DFT (PBEsol) predicts that Co5Mo (Cmmm) (+1.5% equibiaxial strain in (100)) has a volume of 11.0 Å³ per atom.
DFT (r2SCAN) predicts that VRu2WN4 (P3m1) has a volume of 9.7 Å³ per atom.
rev-vdW-DF2 predicts that Sn4HfS8Se2 (C2/m) (-1.5% equibiaxial strain in (001)) has a volume of 23.3 Å³ per atom.
DFT (PBEsol) gives Ce2O2Cl5 (Cmmm) a volume of 26.2 Å³ per atom.
rev-vdW-DF2 gives SnTe (Pnma) a volume of 32.1 Å³ per atom. Measurements on SnTe (Fm-3m) find a volume of 31.45 Å³/atom (diffraction).
DFT (r2SCAN) gives Sn6AuCu3 (R-3m) (uniaxial strain ∥ [0001]: -1%) a volume of 21.4 Å³ per atom.
PET-OMAD-S (machine-learned potential) gives SnIr (Pm-3m) a volume of 17.1 Å³ per atom. Experiment gives SnIr (P63/mmc) a volume of 19.05 Å³/atom (diffraction).
DFT (PBEsol) gives Na2HF (P4/mmm) a volume of 12.9 Å³ per atom.